Crystal & Symmetry & lab value & Method & Cell volume per atom [Å3/atom] \\
\hline
GeSiSe3 & C2/m & - & HSE06 & 27.9 \\
monoclinic Ta2Te3 & C2/m, monoclinic & volume 25.83 Å³/atom (diffraction) & optB86b-vdW & 26.2 \\